Simulation summary

* ZrHfPbBaO6 (Cm): r2SCAN meta-GGA volume 15 Å³ per atom
* Cr2SrC2 (I4/mmm): DFT (PBEsol) formation energy 0.0 eV per atom
* Al2GaN3 (P4/nmm), biaxially strained by +2.4% in the (110) plane, cell otherwise fixed: DFT (PBEsol) calculated band gap 1.8 eV [measured: Al2GaN3 (alloy, P63mc): band gap 4.87 eV (film, optical transmittance and reflectance)]
* ordered NbS0.75Se1.25 (P3m1), +2.4% [1-100] uniaxial strain, lateral dimensions fixed: v2-sregTM density of states within about 0.4 eV of the Fermi level 0.729 states/eV per atom
* Cs2HfCl4Br2 (C2/m), +3% biaxial strain in the (100) plane: M11 calculated band gap 10.2 eV
* BaKP (F-43m): mBEEF volume 37 Å³ per atom
* AlAgTa2 (I4/mmm): SevenNet-l3i5 (machine-learned potential) shear modulus (Hill average) 39.90 GPa, Young's modulus (Hill average) 111.3 GPa, elastic constant C11 202.5 GPa, elastic constant C12 179.2 GPa, elastic constant C13 148.5 GPa, elastic constant C33 235.0 GPa
* Pt10TaHf (C2/m), biaxial ε∥ = -1%, (001) plane: r²SCAN+D3(BJ) density of states within about 0.4 eV of the Fermi level 0.700 states/eV per atom
* PbTi2 (Cmcm): optB86b-vdW density of states within about 0.2 eV of the Fermi level 1.250 states/eV per atom
* cotunnite HfO2 (Pnma), -2% uniaxial strain parallel to [010]: PET-OMat-S (machine-learned potential) volume 10 Å³ per atom [measured: unstrained HfO2 (P21/c): volume 11.53 Å³/atom (diffraction)]
* Zr2TaRu6Al3 (Cmmm): AM05 calculated band gap 0.0 eV
* Pd2WV (Cmmm): optB86b-vdW volume 15 Å³ per atom
* ordered GaP0.6Sb0.4 (R3m): r2SCAN meta-GGA density 4.834 g/cm³, mean distance to the nearest neighbour 2.415 Å, lattice constant a 4.047 Å, lattice constant c 49.77 Å, mean distance from the Ga site to its 4 nearest neighbours 2.485 Å
* L12 Rh3V: r2SCAN meta-GGA lattice constant a 3.774 Å, density 11.11 g/cm³, mean distance to the nearest neighbour 2.668 Å, shortest distance from V to its first shell of neighbours 2.668 Å, longest distance from V to its first shell of neighbours 2.668 Å [measured: a = 3.795 Å (L1_2)]
* TiSnSe2Te2 (C2/m): PET-MAD-S 1.6 (machine-learned potential) (remark: doubtful: it relaxed to a cell whose proportions differ from the given one's by over 8%) volume 29 Å³ per atom
* MoBa3O6 (C2/m), biaxially strained by +2% in the (010) plane, cell otherwise fixed: r2SCAN meta-GGA lowest optical phonon at the zone centre (negative if imaginary) 66.52 cm⁻¹, mean electronic relative permittivity 4.402, long-wavelength refractive index (mean over directions) 2.098